| formula | symmetry | theory | remark | result | lab value |
|---|---|---|---|---|---|
| Cu2InBS4 | I-4 | DFT-HSE06 | - | calculated direct gap Eg^dir 2.48 eV; calculated Eg (with SOC) 2.48 eV | - |
| hexagonal GeO2 | - | DFT-HSE06 | - | calculated direct gap Eg^dir 5.52 eV | band gap = 6.6 eV (hexagonal, quartz type) |
| LaMnO3 | Pnma | DFT-HSE06 | - | calculated direct gap Eg^dir 2.99 eV; theoretical density 6.52 g cm⁻³ | density = 6.57 g/cm³ |
| orthorhombic CrO3 | #40 | DFT-HSE06 | - | calculated direct gap Eg^dir 3.49 eV | band gap = 2.0 eV |
| Ba4Sb2O | Pcca | DFT-HSE06 | - | calculated direct gap Eg^dir 1.01 eV | - |
| NaCuHfSe3 | Pnma | DFT-HSE06 | - | calculated direct gap Eg^dir 1.13 eV; calculated Eg (with SOC) 1.11 eV | NaCuHfSe3 (P21/m): band gap = 1.3 eV (powder, diffuse reflectance) |
| rhombohedral AlGeH3CO3 | #148 | DFT-HSE06 | - | calculated direct gap Eg^dir 6.00 eV | - |
| tetragonal KBa2O(PO4) | #140 | DFT-HSE06 | - | calculated direct gap Eg^dir 4.49 eV | - |
| monoclinic K2Na2TlHg2VS8 | #3 | DFT-HSE06 | - | calculated direct gap Eg^dir 2.30 eV | - |
| orthorhombic LiZnAsO4 | #62 | DFT-HSE06 | - | calculated direct gap Eg^dir 4.81 eV; calculated Eg (with SOC) 4.81 eV | - |
| monoclinic Li3BiZn2O6 | #12 | DFT-HSE06 | - | calculated direct gap Eg^dir 3.38 eV; calculated Eg (with SOC) 3.31 eV; theoretical density 6.29 g cm⁻³; decomposition energy ΔEd (compound minus competing phases) 28 meV per atom | - |
| La3MgGa3Ge2O14 | P321 | DFT-HSE06 | - | calculated direct gap Eg^dir 5.05 eV | - |
| tetragonal BeCN2 | #122 | DFT-HSE06 | - | calculated direct gap Eg^dir 5.85 eV | - |
| cubic Ge5Si3 | #215 | r²SCANh | - | calculated direct gap Eg^dir 1.14 eV; theoretical density 4.31 g cm⁻³; decomposition energy ΔEd (compound minus competing phases) 10 meV per atom | - |
| trigonal Al2TeO6 | #150 | DFT-r2SCAN | - | calculated direct gap Eg^dir 3.94 eV | - |
| tetragonal Na4RuH6 | #128 | DFT-HSE06 | - | calculated direct gap Eg^dir 3.43 eV | - |
| rhombohedral NaBaZrSbO6 | #148 | DFT-HSE06 | - | calculated direct gap Eg^dir 5.26 eV | - |
| BiMoO4Cl | C2/m | DFT-HSE06 | - | calculated direct gap Eg^dir 3.45 eV; calculated Eg (with SOC) 2.29 eV | - |
| orthorhombic LaNd2TaO7 | #62 | DFT-HSE06 | 4f levels left out | calculated direct gap Eg^dir 5.23 eV | - |
| orthorhombic PbB2O4 | #40 | DFT-HSE06 | - | calculated direct gap Eg^dir 5.30 eV; calculated Eg (with SOC) 4.79 eV | - |
| rhombohedral YInTe2 | #166 | DFT-HSE06 | - | calculated direct gap Eg^dir 1.37 eV; calculated Eg (with SOC) 0.34 eV | - |
| tetragonal KSc(C2O4)2·4H2O | #88 | DFT-r2SCAN | - | calculated direct gap Eg^dir 3.71 eV | - |
| monoclinic BaBiO3 | #12 | DFT-HSE06 | - | calculated direct gap Eg^dir 1.77 eV | - |
| monoclinic Sr2SmSbO6 | #14 | DFT-HSE06 | 4f levels left out | calculated direct gap Eg^dir 5.75 eV; calculated Eg (with SOC) 5.62 eV | - |